When WSiC2 [P3m1] is calculated with PET-MAD-S 1.6 (machine-learned potential), the G$_{VRH}$ is 106.9 GPa, the E$_{VRH}$ is 279.4 GPa, the C$_{11}$ is 406.8 GPa, the C$_{12}$ is 156.9 GPa, the C$_{13}$ is 135.7 GPa and the C$_{33}$ is 511.4 GPa.
When ZrW$_3$TiC$_5$ [R3m] is calculated with PBEsol, the density of states within about 0.2 eV of the Fermi energy is 0.431 states/eV per atom.
We ran PBE on cubic perovskite RbZnF$_3$ [Pm$\bar{3}$m] (+1% biaxial strain in the (111) plane) (remark: without LO-TO splitting) and found that its maximum zone-center phonon frequency (no LO-TO splitting) is 321 cm⁻¹.
We ran PBE on calcite (CaCO$_3$) (+2.25% shear strain between [1-100] and [0001]) (remark: doubtful) and found that its average electron effective mass is 1.81 m_0.
We ran PBE on Sr$_2$SbTaO$_6$ [P4/mmm] and found that its atomic volume is 15 Å^3/atom.
We ran Stillinger-Weber (force field) on a sheet of Mo2Te3S and found that its softest optical mode frequency at q = 0 (negative if unstable) is 92.40 cm⁻¹.
When SiO$_2$ [P6$_4$22] (-0.8% biaxial strain in the (0001) plane) is calculated with PET-MAD-S 1.6 (machine-learned potential) (remark: without LO-TO splitting), the maximum zone-center phonon frequency (no LO-TO splitting) is 1161 cm⁻¹. Measurements on unstrained SiO2 (rutile (stishovite), P42/mnm) find a highest zone-centre phonon of 967 cm⁻¹ (Raman scattering).
When MnZnO$_2$ [P3m1] is calculated with revPBE (remark: not the ground state), the net magnetization is 1.2 μB per atom.
When SrAl$_2$NbO$_6$ [R32] is calculated with TPSS, the density of states within about 0.2 eV of the Fermi energy is 0.470 states/eV per atom.
We ran PBE on ordered Sn$_{0.5}$Si$_{0.5}$O$_2$ [P2$_1$] (+1% biaxial strain in the (010) plane) and found that its calculated VBM–CBM gap is 2.5 eV.
When InGa$_3$AlSb$_5$ [Imm2] is calculated with MACE-MPA-0 (machine-learned potential), the elastic-constant Debye temperature T$_D$ is 227.2 K.
When PtNiGeSi [Pmn21] (+1.6% biaxial strain in the (100) plane) is calculated with PW91, the density of states within about 0.2 eV of the Fermi energy is 0.321 states/eV per atom.
We ran r²SCAN on CsSnBrI$_2$ [P4/mmm] (on the lattice of CsGeBrI2) and found that its calculated VBM–CBM gap is 0.0 eV. As measured, unstrained CsSnBrI2 (phase not stated) has an optical gap of 1.37 eV (Tauc plot).
When ordered Hg$_{0.5}$Zn$_{0.5}$S [Cm] is calculated with SevenNet-l3i5 (machine-learned potential), the atomic volume is 23 Å^3/atom.
We ran PBE on cubic perovskite BaMoO$_3$ and found that its ν$_{VRH}$ is 0.287, its v$_L$ (polycrystal) is 6.527 km/s, its shear sound speed (polycrystalline) is 3.569 km/s and its elastic-constant Debye temperature T$_D$ is 498.4 K.
We ran r²SCAN on Mo$_4$Cr$_4$CN$_7$ [P3m1] (-2% biaxial strain in the (0001) plane) (remark: doubtful) and found that its density of states within about 0.4 eV of the Fermi energy is 0.514 states/eV per atom.